Relaxed structures from a DFT study of interstitial Mn in As2Te3 (C2/m)

They can include metastable forms and reference structures, such as a clean host or a free molecule. Learned potentials proposed many of the starting structures, and made any amorphous part.

A periodic cell (As20MnTe30, atomic moments summing to 4.4 μB), relaxed in r2SCAN+rVV10 with forces of up to 0.12 eV/Å left:
51
Lattice="-0.8559 0 9.9521 7.3066 -10.0542 0.0239 7.3066 10.0542 0.0239" pbc="T T T"
Te 5.357 2.055 0.328
Te 12.636 0.042 0.362
Te 5.347 6.085 0.414
Te 5.4 -6.139 0.603
Te 5.409 -1.883 0.556
As 2.83 2.063 1.342
As 10.127 -3.985 1.432
As 2.753 -2.009 1.402
As 10.094 0.021 1.368
As 10.054 4.081 1.454
Te 7.428 -8.062 2.699
Te 7.395 -4 2.672
Te 7.386 0.081 2.684
Te 7.385 4.015 2.803
Te 7.415 8.154 2.82
Te 3.683 0.073 3.341
Te 3.544 -3.995 3.375
Te 10.856 -1.959 3.407
Te 10.922 2.004 3.37
Te 3.577 4.042 3.378
As 8.39 -6.018 4.149
As 8.363 -1.968 4.139
As 1.219 0.06 4.246
As 8.381 6.075 4.242
As 8.45 2.035 4.26
As 5.079 -6.192 5.511
As 5.115 -1.769 5.499
As 12.609 -0.003 5.806
As 5.317 2.11 5.767
As 5.334 6.087 5.763
Te 6.436 -3.998 6.399
Te 10.147 -3.978 6.546
Te 2.685 -1.886 6.489
Te 9.958 3.986 6.528
Te 10.112 0.003 6.617
Te 2.816 2.095 6.596
Te 6.217 -7.989 7.183
Te 6.241 0.042 7.172
Te 6.31 4.091 7.268
Te 6.306 8.074 7.278
Mn 3.021 -3.976 8.177
As 3.516 0.132 8.49
As 10.802 1.973 8.537
As 10.851 -1.999 8.599
As 3.556 4.118 8.575
As 5.338 -4.024 9.08
Te 8.334 -5.971 9.612
Te 8.319 -2.016 9.607
Te 1.005 0.047 9.56
Te 8.285 2.035 9.582
Te 8.17 6.073 9.758

A periodic cell (As20MnTe30, charge -1, atomic moments summing to 3.7 μB), relaxed in r2SCAN+rVV10 with forces of up to 0.16 eV/Å left:
51
Lattice="-0.8559 0 9.9521 7.3066 -10.0542 0.0239 7.3066 10.0542 0.0239" pbc="T T T"
Te 5.398 -6.042 0.301
Te 5.51 -2.013 0.328
Te 5.519 6.086 0.268
Te 12.669 0.045 0.386
Te 5.514 2.043 0.39
As 2.919 1.984 1.313
As 2.994 -1.974 1.367
As 10.094 0.014 1.398
As 10.342 -4.055 1.533
As 10.196 4.083 1.479
Te 7.458 8.178 2.615
Te 7.509 4.013 2.733
Te 7.633 -7.927 2.827
Te 7.8 -4.057 2.908
Te 7.575 -0.072 2.906
Te 4.192 -4.075 2.994
Te 11.199 -1.947 3.39
Te 3.723 -0.023 3.395
Te 11.045 2.052 3.408
Te 3.979 4.01 3.39
As 1.234 0.011 4.17
As 8.59 2.007 4.278
As 7.593 6.142 4.302
As 8.833 -6.053 4.381
As 8.765 -1.99 4.391
Mn 2.683 -3.802 5.024
As 4.696 -2.333 5.543
As 5.049 6.064 5.476
As 12.406 0.029 5.694
As 5.201 -6.117 5.757
As 5.449 2.011 5.763
Te 9.929 0.027 6.6
Te 2.926 2.013 6.551
Te 9.98 4.034 6.612
Te 9.863 -4.026 6.78
Te 2.418 -1.914 6.819
Te 6.112 -3.985 7.09
Te 6.259 4.203 7.069
Te 6.097 8.062 7.081
Te 6.215 -8.085 7.224
Te 6.428 0.099 7.26
As 3.627 4.105 8.439
As 3.556 -4.074 8.591
As 10.844 -2.073 8.562
As 3.987 0.1 8.645
As 10.871 1.942 8.709
Te 1.195 0.078 9.6
Te 8.46 -6.004 9.67
Te 8.341 -2.068 9.748
Te 8.301 1.985 9.678
Te 8.358 6.032 9.662

A periodic cell (As20MnTe30, charge +1, atomic moments summing to 3.8 μB), relaxed in r2SCAN+rVV10 with forces of up to 0.12 eV/Å left:
51
Lattice="-0.8559 0 9.9521 7.3066 -10.0542 0.0239 7.3066 10.0542 0.0239" pbc="T T T"
Te 5.397 -2.01 0.316
Te 12.67 0.044 0.331
Te 5.359 5.993 0.31
Te 5.338 -5.998 0.367
Te 5.336 1.976 0.37
As 10.279 -4.368 1.398
As 10.287 0.347 1.401
As 2.807 1.912 1.357
As 10.115 4.121 1.383
As 2.874 -2.012 1.489
Mn 9.354 -2.01 2.272
Te 7.569 8.046 2.702
Te 7.394 -8.066 2.765
Te 7.392 4.041 2.765
Te 7.32 -3.96 2.957
Te 7.322 -0.062 2.956
Te 3.618 -4.028 3.409
Te 3.622 0.008 3.403
Te 10.889 2.042 3.445
Te 3.58 3.995 3.417
Te 11.642 -2.014 3.524
As 1.131 0.025 4.236
As 8.382 -6.065 4.273
As 8.385 2.041 4.273
As 8.432 6.007 4.258
As 8.372 -2.013 4.532
As 12.403 -0.107 5.603
As 5.094 6.131 5.584
As 5.322 -6.019 5.822
As 5.295 -2.012 5.835
As 5.323 2.002 5.818
Te 9.976 -4.015 6.604
Te 2.783 -2.008 6.619
Te 9.983 -0.008 6.604
Te 2.801 2.032 6.552
Te 10.103 4.004 6.576
Te 6.14 8.04 7.121
Te 6.206 -8.037 7.288
Te 6.208 4.016 7.293
Te 6.265 -4.019 7.361
Te 6.26 0 7.356
As 10.669 -2.012 8.469
As 10.959 2.075 8.535
As 3.65 3.956 8.515
As 3.555 -3.973 8.561
As 3.554 -0.05 8.563
Te 8.161 -2.012 9.528
Te 8.338 -6.096 9.633
Te 1.01 -0.04 9.611
Te 8.341 2.071 9.638
Te 8.317 6.072 9.636

A periodic cell (As20MnTe30, charge +2, atomic moments summing to 4.5 μB), relaxed in r2SCAN+rVV10 with forces of up to 0.11 eV/Å left:
51
Lattice="-0.8559 0 9.9521 7.3066 -10.0542 0.0239 7.3066 10.0542 0.0239" pbc="T T T"
Te 5.435 5.977 0.328
Te 5.341 -5.899 0.415
Te 5.31 -2.008 0.392
Te 12.747 0.061 0.352
Te 5.338 1.88 0.417
As 10.355 -4.398 1.419
As 2.774 -2.009 1.428
As 10.364 0.375 1.422
As 2.776 1.889 1.355
As 10.084 4.148 1.376
Mn 9.275 -2.01 1.936
Te 7.312 -8.024 2.639
Te 7.314 4.005 2.64
Te 7.315 8.041 2.652
Te 7.449 -3.84 3.174
Te 7.457 -0.18 3.173
Te 3.47 -4.019 3.426
Te 3.47 -0.002 3.422
Te 10.887 2.071 3.444
Te 3.578 3.968 3.425
Te 11.397 -2.014 3.68
As 0.939 0.03 4.13
As 8.369 -6.102 4.244
As 8.374 2.084 4.244
As 8.246 6.001 4.157
As 8.901 -2.01 4.784
As 12.549 -0.023 5.727
As 5.24 6.056 5.703
As 5.269 -5.997 5.768
As 5.253 -2.013 5.777
As 5.281 1.971 5.77
Te 2.764 -2.012 6.586
Te 10.075 0.053 6.643
Te 2.783 2.027 6.57
Te 10.08 4.006 6.606
Te 10.079 -4.073 6.654
Te 6.218 8.044 7.223
Te 6.247 -7.985 7.259
Te 6.246 -4.011 7.295
Te 6.25 -0.019 7.301
Te 6.249 3.962 7.263
As 10.707 -2.011 8.423
As 3.539 -3.949 8.54
As 3.538 -0.072 8.539
As 11.011 2.179 8.626
As 3.707 3.851 8.599
Te 8.142 -2.02 9.268
Te 8.396 -6.074 9.623
Te 0.99 -0.02 9.575
Te 8.396 2.046 9.629
Te 8.296 6.054 9.597

A periodic cell (As40MnTe60, charge +1, atomic moments summing to 3.8 μB), relaxed in r2SCAN+rVV10:
101
Lattice="-14.6132 0 -0.0479 -6.4507 10.0542 -9.9761 -6.4507 -10.0542 -9.9761" pbc="T T T"
Te -14.732 -0.062 -19.676
As -17.204 -0.02 -18.455
Te -19.935 -0.074 -17.229
Te -12.514 1.991 -17.116
Te -12.633 -2.03 -17.045
Te -16.413 -2.056 -16.596
Te -23.674 -0.042 -16.621
Te -16.016 1.846 -16.636
Mn -17.829 3.645 -16.212
As -18.885 -2.004 -15.616
As -19.65 2.008 -15.587
As -11.556 -4.055 -15.541
As -11.506 -0.027 -15.543
As -11.569 4.029 -15.528
As -22.434 -2.038 -14.416
As -15.135 0.028 -14.438
As -22.431 1.985 -14.41
As -15.026 -4.037 -14.311
As -14.999 4.014 -14.3
Te -10.229 -6.079 -13.36
Te -17.544 0.008 -13.354
Te -17.504 3.962 -13.381
Te -10.24 6.017 -13.358
Te -17.501 -4.038 -13.339
Te -10.266 -2.045 -13.342
Te -10.294 1.977 -13.308
Te -21.357 -4.065 -12.881
Te -21.365 -0.037 -12.889
Te -13.997 1.961 -12.854
Te -21.338 3.998 -12.892
Te -13.985 -6.072 -12.822
Te -14.007 -2.054 -12.805
Te -14.001 6.072 -12.813
As -9.274 -8.147 -11.468
As -16.627 -1.989 -11.475
As -16.596 -6 -11.373
As -9.291 -4.021 -11.422
As -9.34 0.006 -11.413
As -16.611 1.938 -11.399
As -9.343 4.006 -11.436
As -16.629 6.021 -11.362
As -9.308 8.009 -11.375
Te -11.821 -8.157 -10.376
Te -19.146 -6.058 -10.298
Te -11.885 -4.046 -10.34
Te -19.177 -2.045 -10.344
Te -11.878 -0.029 -10.289
Te -19.158 1.979 -10.35
Te -11.876 4.017 -10.328
Te -19.179 6.012 -10.323
Te -11.833 8.052 -10.31
Te -15.572 -8.056 -9.676
Te -8.382 -6.046 -9.673
Te -15.663 -4.004 -9.666
Te -8.367 -2.026 -9.663
Te -15.654 -0.025 -9.673
Te -8.359 2.005 -9.693
Te -15.671 4.033 -9.684
Te -8.362 6 -9.659
Te -15.674 8.019 -9.683
As -10.939 -6.106 -8.866
As -18.192 -4 -8.619
As -10.896 -1.959 -8.576
As -18.207 -0.03 -8.612
As -10.877 2.045 -8.589
As -18.212 3.99 -8.589
As -10.902 6.019 -8.615
As -18.218 8.027 -8.6
As -18.18 -8.021 -8.519
Te -13.863 -6.046 -7.175
Te -13.508 2.074 -7.155
Te -6.215 -4.046 -7.104
Te -6.196 -0.018 -7.135
Te -6.193 3.991 -7.096
Te -13.514 6.053 -7.14
Te -13.472 -1.918 -7.001
Te -17.293 -2.022 -6.664
Te -9.953 0.021 -6.667
Te -17.276 1.984 -6.675
Te -9.977 4.023 -6.658
Te -17.282 5.998 -6.652
Te -17.276 -6.042 -6.599
Te -9.959 -4.009 -6.529
As -5.144 -2.033 -5.627
As -12.39 0.145 -5.606
As -5.108 1.989 -5.596
As -12.424 4.059 -5.641
As -12.274 -3.638 -5.287
As -15.962 3.988 -4.469
As -15.952 -4.059 -4.44
As -8.643 -2.039 -4.413
As -15.907 -0.051 -4.443
As -8.63 2.012 -4.388
Te -11.15 -1.942 -3.428
Te -3.745 -0.032 -3.363
Te -11.071 2.032 -3.359
Te -14.842 -2.053 -2.92
Te -7.557 -0.031 -2.929
Te -14.85 1.974 -2.945
As -10.14 0.132 -1.342
Te -12.693 0.025 -0.32

A periodic cell (As40MnTe60, charge -1, atomic moments summing to 3.8 μB), relaxed in r2SCAN+rVV10:
101
Lattice="-14.6132 0 -0.0479 -6.4507 10.0542 -9.9761 -6.4507 -10.0542 -9.9761" pbc="T T T"
Te -14.757 -0.01 -19.615
As -17.281 -0.023 -18.545
Te -19.92 0.098 -17.14
Te -12.623 2.01 -17.076
Te -12.584 -2.009 -17.049
Te -16.45 -2.026 -16.604
Te -23.687 0.027 -16.618
Te -16.39 2.068 -16.591
As -18.962 -1.983 -15.685
As -18.875 2.075 -15.631
As -11.576 4.028 -15.58
As -11.517 -4.029 -15.523
As -11.512 0.022 -15.527
As -15.165 0.015 -14.452
As -15.136 -4.051 -14.419
As -22.393 -1.989 -14.443
As -22.395 2.035 -14.404
As -15.096 4.053 -14.376
Te -10.195 -6.06 -13.377
Te -17.567 -4.075 -13.391
Te -10.231 -2.013 -13.383
Te -17.58 0.023 -13.386
Te -10.236 2.038 -13.352
Te -17.529 4.136 -13.353
Te -10.189 6.028 -13.31
Te -21.306 -4.027 -12.959
Te -13.999 -6.059 -12.9
Te -14.063 -2.031 -12.932
Te -21.315 0.019 -12.913
Te -14.054 2.03 -12.917
Te -21.289 4.019 -12.879
Te -13.935 6.003 -12.791
As -16.671 -2.021 -11.495
As -16.678 2.049 -11.485
As -9.343 -8.084 -11.377
As -16.595 -5.974 -11.385
As -9.289 -4.042 -11.449
As -9.331 0.05 -11.408
As -9.271 7.991 -11.37
As -9.309 4.044 -11.322
As -16.534 5.999 -11.303
Te -19.151 -6.056 -10.362
Te -11.85 -4.086 -10.446
Te -19.2 -2.021 -10.372
Te -11.894 0.011 -10.432
Te -19.193 2.025 -10.35
Te -11.804 -8.068 -10.339
Te -11.868 4.034 -10.329
Te -19.11 6.049 -10.313
Te -11.796 8.056 -10.324
Te -15.706 0.006 -9.767
Te -8.346 -6.014 -9.672
Te -15.676 -4.004 -9.717
Te -8.388 -2.005 -9.695
Te -15.647 3.969 -9.667
Te -15.598 -7.961 -9.616
Te -8.407 1.979 -9.607
Te -8.346 6.01 -9.614
Te -15.553 8.014 -9.542
As -10.941 -2.011 -8.724
As -18.133 -8.023 -8.6
As -10.891 -5.974 -8.595
As -18.231 -4.022 -8.631
As -18.215 -0.011 -8.644
As -18.192 3.999 -8.6
As -18.146 8.049 -8.562
As -11.015 1.939 -8.547
As -10.996 5.986 -8.52
Te -13.713 -2.074 -7.593
Te -13.668 2.109 -7.359
Te -13.553 6.232 -7.267
Te -13.535 -6.123 -7.249
Te -6.214 -4.02 -7.128
Te -6.222 -0.009 -7.096
Te -6.176 4.014 -7.082
Te -17.289 -6.002 -6.657
Te -10.116 -3.952 -6.709
Te -17.298 -2.024 -6.678
Te -17.272 1.974 -6.675
Te -10.16 -0.13 -6.647
Te -10.082 3.913 -6.636
Te -17.235 6.011 -6.639
As -12.651 -3.868 -5.919
As -12.537 3.795 -5.661
As -5.133 -2.012 -5.605
As -5.101 1.984 -5.587
As -12.373 -1.028 -5.501
Mn -12.886 1.379 -4.949
As -15.975 -0.077 -4.516
As -15.946 4.042 -4.526
As -15.912 -4.057 -4.428
As -8.59 1.97 -4.375
As -8.545 -2.008 -4.248
Te -3.767 -0.04 -3.373
Te -10.953 1.907 -3.214
Te -10.933 -2 -3.127
Te -14.812 -2.026 -2.977
Te -14.811 1.955 -3.032
Te -7.452 0.012 -2.799
As -10.047 -0.081 -1.294
Te -12.634 -0.015 -0.347

A periodic cell (As40MnTe60, atomic moments summing to 4.5 μB), relaxed in r2SCAN+rVV10:
101
Lattice="-14.6132 0 -0.0479 -6.4507 10.0542 -9.9761 -6.4507 -10.0542 -9.9761" pbc="T T T"
Te -14.833 -0.019 -19.668
As -17.375 0.053 -18.553
Te -12.702 -2.009 -17.114
Te -19.936 0 -17.059
Te -12.683 1.95 -17.104
Te -23.762 -0.026 -16.673
Te -16.39 -2.012 -16.574
Te -16.411 2.031 -16.599
As -11.615 -3.993 -15.614
As -11.609 -0.022 -15.615
As -18.865 2.014 -15.578
As -11.589 3.956 -15.576
As -18.819 -2.008 -15.517
As -15.163 -4.003 -14.431
As -15.156 -0.03 -14.428
As -22.337 -2.011 -14.347
As -22.356 1.993 -14.33
As -15.064 4.054 -14.348
Te -17.589 -4.037 -13.382
Te -17.583 0.014 -13.385
Te -17.536 4.051 -13.379
Te -10.414 6.017 -13.392
Te -10.213 -6.004 -13.315
Te -10.187 -2.014 -13.293
Te -10.219 1.976 -13.319
Te -14.059 -6.04 -12.871
Te -14.063 -2.019 -12.904
Te -14.052 2.007 -12.857
Te -21.353 3.992 -12.874
Te -21.284 -4.013 -12.844
Te -21.282 -0.012 -12.841
Te -13.934 5.949 -12.678
As -16.69 6.168 -11.563
As -16.577 -6.148 -11.445
As -9.313 -3.962 -11.366
As -16.723 -2.017 -11.423
As -9.313 -0.067 -11.357
As -16.585 2.12 -11.44
As -9.348 8.047 -11.368
As -9.279 -7.917 -11.322
As -9.29 3.894 -11.325
Te -19.176 -6.106 -10.378
Te -19.265 -2.021 -10.408
Te -19.179 2.081 -10.38
Te -19.203 6.073 -10.4
Te -11.869 -7.989 -10.254
Te -11.851 -3.993 -10.284
Te -11.853 -0.035 -10.285
Te -11.872 3.964 -10.255
Te -11.889 8.044 -10.266
Te -15.659 -8.067 -9.678
Te -15.676 -4.06 -9.736
Te -8.263 -2.011 -9.669
Te -15.68 0.04 -9.729
Te -15.665 4.048 -9.673
Te -8.388 6.049 -9.695
Te -15.691 8.045 -9.716
Te -8.342 -6.02 -9.613
Te -8.349 2.003 -9.619
As -18.206 -8.178 -8.683
As -18.119 -4.304 -8.66
As -18.117 0.293 -8.652
As -18.209 4.167 -8.679
As -10.931 5.986 -8.583
As -18.208 8.051 -8.64
As -10.89 -5.973 -8.51
As -10.861 -2.016 -8.517
As -10.899 1.948 -8.51
Mn -19.265 -1.987 -7.586
Te -13.363 -2.017 -7.238
Te -13.496 -6.017 -7.134
Te -13.507 1.992 -7.137
Te -6.245 4.091 -7.129
Te -13.494 6.041 -7.085
Te -6.35 -4.121 -6.985
Te -6.375 0.112 -6.984
Te -17.311 -6.09 -6.694
Te -17.33 2.073 -6.689
Te -17.319 6.054 -6.695
Te -9.971 -4.007 -6.607
Te -16.762 -2.011 -6.625
Te -9.986 -0.019 -6.598
Te -9.98 3.999 -6.618
As -12.427 -4.014 -5.619
As -12.443 -0.012 -5.619
As -5.164 2.084 -5.604
As -12.434 4.023 -5.604
As -5.107 -2.013 -4.917
As -16.134 -3.936 -4.601
As -16.145 -0.1 -4.612
As -7.625 -2.018 -4.39
As -8.64 1.97 -4.389
As -15.898 4.034 -4.35
Te -10.918 -2.012 -3.464
Te -3.967 0.016 -3.41
Te -11.104 1.98 -3.394
Te -14.981 -2.011 -3.08
Te -14.899 2.041 -2.889
Te -7.494 0.077 -2.72
As -10.234 -0.138 -1.592
Te -12.751 -0.04 -0.421

A periodic cell (As40MnTe60, charge +2, atomic moments summing to 4.5 μB), relaxed in r2SCAN+rVV10:
101
Lattice="-14.6132 0 -0.0479 -6.4507 10.0542 -9.9761 -6.4507 -10.0542 -9.9761" pbc="T T T"
Te -14.81 -0.013 -19.642
As -17.351 -0.014 -18.56
Te -12.646 -2.014 -17.094
Te -19.944 -0.013 -17.094
Te -12.63 1.989 -17.09
Te -16.411 -2.013 -16.608
Te -23.718 -0.008 -16.634
Te -16.426 2.012 -16.61
As -11.566 -4.016 -15.585
As -18.858 -2.011 -15.584
As -11.57 -0.012 -15.583
As -18.859 1.989 -15.57
As -11.529 3.982 -15.583
As -15.101 -4.024 -14.437
As -22.435 -1.969 -14.397
As -15.103 0.024 -14.408
As -22.393 2.024 -14.395
As -15.103 4.024 -14.394
Te -17.516 -4.024 -13.367
Te -17.536 0 -13.367
Te -17.55 4.025 -13.37
Te -10.253 -6.042 -13.323
Te -10.255 -2.005 -13.325
Te -10.244 2.021 -13.344
Te -10.237 6.033 -13.341
Te -14.028 -6.044 -12.888
Te -21.271 -4.025 -12.939
Te -14.031 -2 -12.886
Te -21.332 0.023 -12.888
Te -14.016 2.026 -12.885
Te -21.316 4.026 -12.885
Te -14.021 6.032 -12.879
As -16.565 -6.038 -11.474
As -16.566 -2.013 -11.478
As -9.346 -8.12 -11.416
As -9.466 -4.03 -11.445
As -9.344 0.063 -11.417
As -16.61 2.025 -11.418
As -9.322 4.049 -11.382
As -16.614 6.034 -11.439
As -9.322 8.01 -11.378
Te -19.149 -6.082 -10.369
Te -19.147 -1.968 -10.364
Te -19.158 6.035 -10.351
Te -11.869 -8.064 -10.305
Te -11.902 -4.024 -10.293
Te -11.871 0.019 -10.306
Te -19.152 2.025 -10.337
Te -11.858 4.033 -10.312
Te -11.859 8.031 -10.308
Mn -21.063 -4.021 -10.031
Te -15.639 -8.059 -9.695
Te -15.61 -4.016 -9.708
Te -15.642 0.022 -9.696
Te -8.361 2.025 -9.669
Te -15.652 4.036 -9.693
Te -8.352 6.032 -9.653
Te -15.652 8.034 -9.69
Te -8.364 -6.074 -9.639
Te -8.363 -1.96 -9.634
As -18.166 -8.104 -8.586
As -18.047 -4.012 -8.558
As -18.166 0.078 -8.586
As -10.902 2.027 -8.587
As -18.189 4.056 -8.624
As -10.896 6.033 -8.563
As -18.188 8.018 -8.62
As -10.946 -6.029 -8.523
As -10.946 -2.003 -8.527
Te -13.482 -6.041 -7.114
Te -6.241 -4.017 -7.068
Te -13.483 -1.997 -7.113
Te -6.187 0.032 -7.117
Te -13.501 2.031 -7.124
Te -6.196 4.036 -7.118
Te -13.489 6.035 -7.123
Te -17.258 -6.037 -6.676
Te -17.261 -2.001 -6.679
Te -17.271 2.022 -6.66
Te -17.275 6.033 -6.661
Te -9.994 -4.017 -6.634
Te -9.982 0.002 -6.636
Te -9.963 4.023 -6.63
As -12.409 -4.017 -5.564
As -5.085 -1.96 -5.614
As -12.417 0.032 -5.598
As -5.125 2.031 -5.612
As -12.413 4.025 -5.611
As -15.946 -4.027 -4.417
As -8.648 -2.013 -4.414
As -15.937 -0.02 -4.414
As -8.644 1.981 -4.428
As -15.979 3.971 -4.414
Te -11.097 -2.009 -3.395
Te -3.79 -0.011 -3.367
Te -11.078 2.011 -3.39
Te -14.865 -2.024 -2.907
Te -7.56 -0.017 -2.901
Te -14.876 1.981 -2.909
As -10.158 -0.014 -1.438
Te -12.699 -0.014 -0.358

A periodic cell (As20MnTe30, charge +1, atomic moments summing to 3.7 μB), relaxed in r2SCAN+rVV10:
51
Lattice="-0.8559 0 9.9521 7.3066 -10.0542 0.0239 7.3066 10.0542 0.0239" pbc="T T T"
Te 5.4 -6.055 0.342
Te 5.407 -1.948 0.338
Te 5.376 6.047 0.314
Te 12.639 -0.025 0.404
Te 5.338 2.069 0.374
As 3.023 -1.685 1.401
As 10.109 -0.043 1.408
As 2.806 2.081 1.373
As 10.323 3.726 1.428
As 10.17 -4.013 1.519
Mn 9.36 6.046 2.22
Te 7.399 -8.015 2.783
Te 7.517 -4.009 2.771
Te 7.405 -0.002 2.797
Te 7.288 4.079 2.866
Te 7.288 8.014 2.854
Te 10.935 -1.994 3.433
Te 3.573 0.028 3.449
Te 3.63 4.028 3.407
Te 4.272 -4.008 3.547
Te 10.887 2.016 3.472
As 1.057 0.024 4.237
As 8.456 -6.047 4.28
As 8.458 -1.978 4.29
As 8.374 2.012 4.273
As 8.288 6.049 4.412
As 5.195 -5.942 5.672
As 5.197 -2.082 5.666
As 12.582 0.01 5.841
As 5.293 2.036 5.818
As 5.193 6.051 5.789
Te 2.751 -2.01 6.619
Te 10.067 0.058 6.578
Te 2.776 1.99 6.55
Te 10.053 4.054 6.645
Te 10.022 -4.007 6.652
Te 6.231 -4.011 7.223
Te 6.221 -8.045 7.31
Te 6.23 0.028 7.305
Te 6.226 4.062 7.309
Te 6.217 8.042 7.302
As 3.443 -4.004 8.507
As 3.631 0.048 8.502
As 10.927 1.994 8.537
As 10.843 -2.024 8.603
As 3.542 4.064 8.572
Te 8.203 6.051 9.503
Te 1.055 0.016 9.626
Te 8.311 -6.005 9.652
Te 8.306 -2.011 9.659
Te 8.354 2.023 9.662

A periodic cell (As40MnTe60, charge +1, atomic moments summing to 3.8 μB), relaxed in r2SCAN+rVV10:
101
Lattice="-14.6132 0 -0.0479 -6.4507 10.0542 -9.9761 -6.4507 -10.0542 -9.9761" pbc="T T T"
Te -14.789 -0.034 -19.665
As -17.346 -0.072 -18.613
Te -12.618 -2.013 -17.1
Te -19.941 0.02 -17.102
Te -12.654 2.018 -17.111
Te -16.417 -2.013 -16.659
Te -23.726 0.008 -16.663
Te -16.406 1.991 -16.635
As -11.518 -4.008 -15.586
As -18.844 -1.998 -15.607
As -11.561 0.013 -15.61
As -18.841 2.005 -15.588
As -11.567 4.026 -15.613
As -22.391 -2.04 -14.467
As -15.067 -4.029 -14.371
As -22.424 2.024 -14.432
As -15.129 4.041 -14.437
As -15.035 -0.015 -14.332
Te -10.199 -6.036 -13.366
Te -17.525 -4.018 -13.4
Te -10.201 -2.006 -13.368
Te -17.521 0.015 -13.406
Te -17.538 4.036 -13.353
Te -10.249 2.014 -13.343
Te -10.263 6.036 -13.328
Te -21.298 -4.033 -12.959
Te -13.99 -6.026 -12.862
Te -13.99 -2.03 -12.867
Te -21.332 -0.002 -12.93
Te -21.36 4.015 -12.889
Te -14.017 6.022 -12.932
Te -14.001 1.954 -12.81
As -9.254 -8.129 -11.475
As -9.362 -4.041 -11.469
As -9.259 0.062 -11.478
As -16.599 2.024 -11.464
As -16.607 -6.023 -11.421
As -16.604 -2.041 -11.417
As -9.316 4.045 -11.428
As -16.6 6.027 -11.434
As -9.313 8 -11.428
Te -11.916 -4.045 -10.497
Te -11.827 0.012 -10.351
Te -19.163 2.011 -10.356
Te -19.141 6.039 -10.358
Te -11.826 -8.057 -10.348
Te -19.145 -6.02 -10.345
Te -19.145 -2.026 -10.346
Te -11.88 4.038 -10.337
Te -11.873 8.037 -10.333
Te -15.651 -8.024 -9.696
Te -8.293 -6.069 -9.739
Te -15.611 -4.021 -9.745
Te -8.287 -1.973 -9.739
Te -15.653 -0.01 -9.703
Te -8.343 2.048 -9.69
Te -15.641 4.008 -9.708
Te -8.346 6.033 -9.688
Te -15.633 8.057 -9.705
As -18.185 -8.052 -8.638
As -10.697 -6.284 -8.638
As -18.174 -4.016 -8.608
As -10.677 -1.726 -8.633
As -18.187 0.031 -8.643
As -10.894 2.111 -8.642
As -18.186 4.022 -8.64
As -10.889 6.048 -8.578
As -18.176 8.073 -8.636
Mn -11.773 -3.997 -7.777
Te -6.108 -4.018 -7.203
Te -13.636 -6.025 -7.077
Te -13.652 -1.984 -7.078
Te -6.205 0.008 -7.135
Te -13.495 2.023 -7.129
Te -6.171 4.044 -7.122
Te -13.486 6.047 -7.146
Te -17.277 -6.034 -6.659
Te -17.279 -2.008 -6.658
Te -9.959 0.03 -6.653
Te -17.276 2.003 -6.694
Te -9.972 4.024 -6.687
Te -17.242 6.032 -6.688
Te -9.494 -4.016 -6.525
As -5.125 -1.995 -5.638
As -12.402 0.047 -5.62
As -5.109 2.022 -5.639
As -12.398 4.048 -5.63
As -12.689 -3.989 -5.498
As -8.68 -2.057 -4.468
As -15.978 -0.039 -4.468
As -15.938 4.02 -4.485
As -15.992 -4.035 -4.442
As -8.588 2.007 -4.351
Te -11.086 -2.019 -3.386
Te -3.796 -0.002 -3.371
Te -11.072 1.999 -3.42
Te -14.909 -2.025 -2.923
Te -14.883 1.987 -2.949
Te -7.542 0.047 -2.84
As -10.138 -0.027 -1.482
Te -12.706 0.01 -0.376

A periodic cell (As20MnTe30, charge +1, atomic moments summing to 3.8 μB), relaxed in r2SCAN+rVV10 with forces of up to 0.11 eV/Å left:
51
Lattice="-0.8559 0 9.9521 7.3066 -10.0542 0.0239 7.3066 10.0542 0.0239" pbc="T T T"
Te 5.348 -6.066 0.336
Te 12.765 -0.058 0.345
Te 5.425 -1.973 0.369
Te 5.466 2.049 0.37
Te 5.44 5.991 0.404
As 10.098 4.01 1.087
As 10.221 -0.191 1.35
As 10.211 -4.09 1.375
As 2.897 -1.876 1.389
As 2.939 2.078 1.356
Te 7.442 -7.997 2.621
Te 7.35 -4.069 2.577
Te 7.514 -0.016 2.611
Te 7.416 8.252 2.594
Te 7.16 4.297 2.942
Te 10.876 -2.088 3.371
Te 3.642 0.02 3.356
Te 3.543 4.04 3.439
Te 3.555 -3.913 3.478
Te 11.264 1.705 3.475
Mn 9.593 3.724 3.686
As 8.338 -2.1 4.07
As 1.124 0.107 4.123
As 8.328 -6 4.156
As 8.261 6.323 4.203
As 8.806 1.463 4.399
As 5.316 -6.039 5.748
As 5.32 -2.018 5.739
As 5.446 1.99 5.723
As 12.638 -0.025 5.831
As 5.434 6.036 5.794
Te 2.956 2.004 6.526
Te 10.118 3.995 6.527
Te 10.233 -4.028 6.57
Te 2.844 -1.987 6.639
Te 10.176 -0.123 6.705
Te 6.318 -8.043 7.247
Te 6.354 -0.029 7.247
Te 6.406 3.992 7.241
Te 6.282 -4.026 7.254
Te 6.354 7.997 7.362
As 3.628 -3.911 8.536
As 3.652 0.048 8.512
As 10.947 1.904 8.54
As 3.694 4.014 8.51
As 10.996 -2.106 8.573
Te 8.457 -6.066 9.543
Te 8.391 1.937 9.537
Te 8.427 -2.075 9.551
Te 1.123 0.058 9.552
Te 8.373 6.08 9.579
